Computed values

Formula	Space group	Case	Method	Remark	Result	experiment
triclinic Sc$_{2}$TaS$_{5}$	P$\bar{1}$, #2	-	r²SCAN+rVV10	-	max. atomic moment 0.28 μ_B; magnetisation μ$_{0M}$ 0.00 T; absolute DOS spin polarization at E$_{F}$ 0.00 %; energy change from FM to the most stable non-FM ordering -7 meV per magnetic atom	-
orthorhombic Ge$_{3}$Si	Pmma, #51	-	r2SCAN	-	E$_{form}$ 0.01 eV/atom	-
hexagonal Zn$_{2}$TiMoN$_{4}$	P6$_{3}$/mmc, #194	-	r2SCAN	-	volume per atom 11.6 A^3/atom	-
Cu6B12O25	P1	-	r²SCAN+U	-	calculated energy band gap 1.86 eV	-
trigonal SnCF$_{8}$	P31m, #157	-	r²SCAN+rVV10	-	E$_{form}$ -2.30 eV/atom	-
orthorhombic K$_{2}$Ba$_{3}$Nb$_{2}$Re$_{2}$O$_{13}$	Amm2, #38	-	r2SCAN	-	volume per atom 13.8 A^3/atom	-
triclinic LaBiRuO$_{5}$	P$\bar{1}$, #2	no spin	r²SCAN+rVV10	-	calculated density 8.05 g/cm³; E$_{coh}$ 5.53 eV/atom; N(E$_{F}$) 0.153 per eV per atom	-
monoclinic LiVO$_{3}$	C2/c, #15	-	the RPA on two polymorphs (on r²SCAN's orbitals)	-	energy above the other polymorph in the random phase approximation 10 meV atom⁻¹	-
orthorhombic In$_{3}$Ga$_{2}$Sb$_{5}$	Cmc2$_{1}$, #36	-	r²SCAN+rVV10	without spin-orbit coupling	calculated energy band gap 0.26 eV	-
triclinic Ni$_{9}$Ge	P$\bar{1}$, #2	-	r2SCAN	-	E$_{form}$ -0.07 eV/atom	-
CuBO2	I-42d	-	HSE06	-	E (HSE06) 252 GPa; elastic shear modulus μ at the HSE06 level 97 GPa; K 219 GPa	-
trigonal B$_{13}$O$_{6}$S$_{9}$	P321, #150	-	r²SCAN+rVV10	-	volume per atom 12.7 A^3/atom	-
orthorhombic CaMnTiN$_{3}$	Cmcm, #63	-	r2SCAN	-	calculated density 4.12 g/cm³; energy above the lowest-energy combination of other phases 38 meV atom⁻¹; E$_{coh}$ 5.31 eV/atom	-
(10$\bar{1}$1) hexagonal Sc$_{4}$Zr$_{5}$S$_{9}$ surface	P$\bar{6}$m2, #187	-	r²SCAN+rVV10	-	specific surface energy 1.57 J m-2	-
YIn2N3	Pmn21	-	r2SCAN	-	calculated energy band gap 0.06 eV	-
monoclinic ScIrS$_{3}$	C2/m, #12	-	r²SCAN+rVV10	-	calculated density 5.79 g/cm³; energy above the lowest-energy combination of other phases 59 meV atom⁻¹; E$_{coh}$ 5.51 eV/atom	-
Na2In3Bi3	P3m1	(0001) surface	PBEsol	-	specific surface energy 0.27 J m-2	-
triclinic ScCrF$_{5}$	P$\bar{1}$, #2	-	r²SCAN+U	the magnetic order is undecided	max. atomic moment 3.05 μ_B; magnetisation μ$_{0M}$ 0.44 T; energy change from FM to the most stable non-FM ordering 0.0 meV per magnetic atom	-
KSb	P21/c	-	r2SCAN	-	volume per atom 38.6 A^3/atom	volume 37.39 Å³/atom (diffraction)
orthorhombic SrFeSiO$_{4}$	Pnma, #62	-	r²SCAN+U	-	E$_{form}$ -2.79 eV/atom	-
tetragonal LaCo$_{2}$	I4$_{1}$/amd, #141	-	r2SCAN	-	calculated density 7.30 g/cm³; energy above the lowest-energy combination of other phases 110 meV atom⁻¹; E$_{coh}$ 4.40 eV/atom; N(E$_{F}$) 0.76 per eV per atom	-
WSe3	P63/mcm	-	r²SCAN+rVV10	-	calculated density 7.38 g/cm³; energy above the lowest-energy combination of other phases 333 meV atom⁻¹; E$_{coh}$ 4.25 eV/atom; N(E$_{F}$) 0.69 per eV per atom	-
triclinic Cu$_{2}$ZrO$_{4}$	P$\bar{1}$, #2	-	r2SCAN	-	volume per atom 11.0 A^3/atom	-
orthorhombic BaSrCa$_{2}$Si$_{2}$	Pmc2$_{1}$, #26	-	r2SCAN	-	volume per atom 31.8 A^3/atom	-
Cu5Si3	P21/m	-	r2SCAN	-	E$_{form}$ 0.00 eV/atom	-
orthorhombic CaMgO$_{2}$	Cmc2$_{1}$, #36	-	r2SCAN	-	volume per atom 12.7 A^3/atom	-
BNO4	Cc	(100) surface	r²SCAN+rVV10	-	specific surface energy 0.14 J m-2	-
monoclinic MnFe$_{6}$Al$_{3}$	P2$_{1}$/m, #11	-	r2SCAN	-	K$_{0}$ 131 GPa	-
rhombohedral Li$_{2}$CuFeRh$_{4}$O$_{9}$	R3m, #160	-	r²SCAN+U	-	K$_{0}$ 160 GPa	-
tetragonal Fe$_{4}$Rh$_{3}$Pd	P4/nmm, #129	-	r2SCAN	-	calculated density 9.83 g/cm³; energy above the lowest-energy combination of other phases 11 meV atom⁻¹; E$_{coh}$ 5.09 eV/atom; N(E$_{F}$) 0.74 per eV per atom	-
tetragonal Ta$_{3}$Au$_{2}$	I4/mmm, #139	no spin	r2SCAN	-	calculated energy band gap 0.00 eV	-
AuGeP	P213	-	r²SCAN+rVV10	-	magnetic moment per atom 0.00 Bohr magnetons per atom	-